DFT results

| compound | symmetry | system | functional | remark | result | lab value |
|---|---|---|---|---|---|---|
| trigonal Sc₅AlN₆ | P3̄m1, trigonal | - | B3PW91 | - | calculated smallest direct gap 2.631 eV | - |
| orthorhombic Sr₂CdBi₂ | Cmc2₁, orthorhombic | - | HSE06 | - | calculated smallest direct gap 0.457 eV | - |
| monoclinic YSc₃O₈ | Cm, monoclinic | - | HSE06 | - | calculated smallest direct gap 5.441 eV | - |
| monoclinic ordered BeZnSe₀.₅Te₁.₅ | Cm, monoclinic | - | GGA-PBEsol | - | calculated smallest direct gap 1.528 eV | - |
| orthorhombic PbSnSeTe | Amm2, orthorhombic | - | LDA | doubtful: the gap is so narrow that the bands may be crossed or inverted | calculated smallest direct gap 0.469 eV | - |
| orthorhombic ordered Mg₀.₂₅Hg₀.₇₅Se₀.₇₅Te₀.₂₅ | Pmm2, orthorhombic | - | HSE06 | - | calculated smallest direct gap 0.417 eV | - |
| AgAlC4N4 | P-43m | - | HSE06 | - | calculated smallest direct gap 5.590 eV | - |
| orthorhombic Zn₆STe₅ | C222, orthorhombic | - | r2SCAN+rVV10 | - | calculated smallest direct gap 1.717 eV | - |
| tetragonal RbBe₄As₃ | P4/mmm, tetragonal | - | mBJ | - | calculated smallest direct gap 1.444 eV | - |
| monoclinic ordered PbSnSe₀.₅S₀.₅Te | Pm, monoclinic | - | BLYP | - | calculated smallest direct gap 0.815 eV | - |
| tetragonal ordered AgCl₀.₇₅Br₀.₂₅ | I4̄2m, tetragonal | +1.5% uniaxial strain along [001] | HISS | - | calculated smallest direct gap 3.224 eV | - |
| ceria (CeO2) | Fm-3m | +1.6% uniaxial strain along [110] | HSE06 | - | calculated smallest direct gap 3.618 eV | unstrained CeO2 (cubic fluorite, Fm-3m): smallest direct gap 3.27 eV (powder, UV-vis absorption) |
| BeAg2SiTe4 | I-42m | - | HSE06 | - | calculated smallest direct gap 0.953 eV | - |
| rhombohedral HgAlSbTe | R3m, rhombohedral | - | HSE06 | - | calculated smallest direct gap 0.876 eV | - |
| rhombohedral LaOH | R3̄m, rhombohedral | - | RS-DDH | - | calculated smallest direct gap 5.437 eV | - |
| monoclinic ordered CuIn₀.₅Ga₀.₅SeTe | C2, monoclinic | - | HSE06 | - | calculated smallest direct gap 0.945 eV | - |
| Zn5SSe4 | I-4m2 | - | HSE06 | - | calculated smallest direct gap 2.566 eV | ZnS0.2Se0.8 (P63mc): band gap 2.84 eV (nanostructure, UV-vis absorption edge) |
| rhombohedral carbon dioxide (CO₂) | R3̄c, rhombohedral | at 1 GPa | HSE06+D3(BJ) | - | calculated smallest direct gap 8.643 eV | - |
| orthorhombic ZnGaPO | Pca2₁, orthorhombic | - | GGA-PBEsol | - | calculated smallest direct gap 1.035 eV | - |
| InScSeTe2 | R-3m | on the lattice of BiScSeTe2 | HSE06 | - | calculated smallest direct gap 1.491 eV | - |
| monoclinic RbTlCuAuI₄ | C2, monoclinic | +1% uniaxial strain along [100], other dimensions held | HSE12s | - | calculated smallest direct gap 3.812 eV; strain energy 0.222 meV atom⁻¹; applied uniaxial stress (σ > 0 for tension) 0.177 GPa | - |
| monoclinic RbNa₂Sc₃Te₆ | Cm, monoclinic | - | HSE06 | - | calculated smallest direct gap 2.116 eV | - |
| kesterite CZTSe | - | at 6 GPa | evGW0@r2SCAN | - | calculated smallest direct gap 0.487 eV | Cu2ZnSnSe4 (I-4) at ambient pressure: band gap 1.05 eV (single crystal, electrolyte electroreflectance) |
| tetragonal ordered Mg₀.₅Hg₀.₅SiAs₂ | I4̄, tetragonal | - | GLLB-SC | - | calculated smallest direct gap 1.458 eV | - |
| monoclinic ZrSn₂S₂Se₄ | C2/m, monoclinic | at 2 GPa | LDA (VWN) | doubtful: the gap is so narrow that the bands may be crossed or inverted | calculated smallest direct gap 0.333 eV | - |
| SnSi2Ge3 | P3m1 | -1.5% biaxial strain in the (0001) plane | HSE06 | doubtful | calculated smallest direct gap 0.380 eV | - |
| cadmium telluride (CdTe) | - | +3% uniaxial strain along [001] | RS-DDH | - | calculated smallest direct gap 1.216 eV | unstrained CdTe (F-43m): band gap 1.44 eV |
| K2LiIrH6 | P-3m1 | - | HSE06 | - | calculated smallest direct gap 4.662 eV | - |
| rhombohedral Sr₂BiSbO₆ | R3̄, rhombohedral | at 2 GPa | GW (G₀W₀@HSE06) | - | calculated smallest direct gap 4.797 eV | - |
| trigonal Ge₃Ga₃Sb₃SeS₂ | P31m, trigonal | - | HSE06+D3(BJ) | - | calculated smallest direct gap 0.713 eV | - |
| rhombohedral Sc₃In₃GaN₇ | R3m, rhombohedral | -0.5% biaxial strain in the (0001) plane | r2SCAN+D3(BJ)-ATM | - | calculated smallest direct gap 1.331 eV | - |
| triclinic MgGaAlSeSTe₂ | P1, triclinic | - | evGW@r2SCAN | - | calculated smallest direct gap 3.594 eV | - |